[PET-OMat-S (machine-learned potential)] Ti2Al2N (space group R-3m, No. 166): volume = 14.5 Å³ per atom
[optPBE-vdW] Nb2Cd3Ir3 (space group R-3m, No. 166), 2 + 2 superlattice: volume = 17.5 Å³ per atom
[DFT (r2SCAN)] CsRhS2 (space group R-3m, No. 166): volume = 22.4 Å³ per atom
[DFT (PBEsol)] Nb2Fe (space group I4/mmm, No. 139): volume = 15.2 Å³ per atom
[DFT (r2SCAN)] PdCuTe2Se2 (space group P2), 2 + 2 superlattice: volume = 22.0 Å³ per atom
[DFT (r2SCAN)] CsKRbAu3As2 (space group R3m), 1 + 1 superlattice: volume = 30.2 Å³ per atom
[MACE-MPA-0 (machine-learned potential)] Zr4CoRh (space group P4/nmm, No. 129), 2 + 2 superlattice: volume = 19.1 Å³ per atom
[DFT (PBEsol)] LaNiGe2 (space group Cmcm, No. 63): volume = 18.8 Å³ per atom
[DFT (PBEsol)] NiSnSb2 (space group P3m1): volume = 27.4 Å³ per atom
[DFT (r2SCAN)] zircon gadolinium vanadate: volume = 13.8 Å³ per atom [observed: volume = 13.86 Å³/atom (293 K, diffraction)]
[DFT (PBEsol)] KRbCu2C4 (space group P4/mmm, No. 123), 1 + 1 superlattice: volume = 23.3 Å³ per atom
[DFT (r2SCAN)] yttrium nickel borocarbide (space group I4/mmm, No. 139): volume = 10.7 Å³ per atom